Computed values

With DFT (PBEsol), we obtain for B2Al4AsSb5 (space group P3m1) a mean atomic volume of 24.3 A^3/atom.

With r2SCAN meta-GGA, we obtain for intermetallic PdCuAl2 (space group P4/mmm) a mean atomic volume of 13.6 A^3/atom.

Calculations on BaSr2ZrAl2O9 (space group P-3m1) (+0.5% biaxial strain in the (0001) plane) with r2SCAN meta-GGA yield a mean atomic volume of 12.4 A^3/atom.

Calculations on calcium cadmium zinc telluride (CaCd2Zn2Te5) (space group R3m) (+1.5% uniaxial strain along [0001]) with DFT (PBEsol) yield a mean atomic volume of 33.2 A^3/atom.

Calculations on yttrium aluminum germanide (YAlGe) (space group Cmcm) with HSE06 hybrid DFT yield a mean atomic volume of 22.4 A^3/atom. In the lab, it shows a volume of 20.31 Å³/atom (diffraction).

With r2SCAN meta-GGA, we obtain for magnesium tin sulfide (MgSn2S3) (space group P-3m1) a mean atomic volume of 22.4 A^3/atom.

Calculations on calcium palladium fluoride (CaPdF6) (space group Fm-3m) with DFT (PBEsol) yield a mean atomic volume of 17.6 A^3/atom. Experiment gives CaPdF6 (R-3) a volume of 14.18 Å³/atom (diffraction).

Calculations on intermetallic FeIr2Rh (space group I-4m2) (at 4 GPa) with r2SCAN+rVV10 yield a mean atomic volume of 13.4 A^3/atom.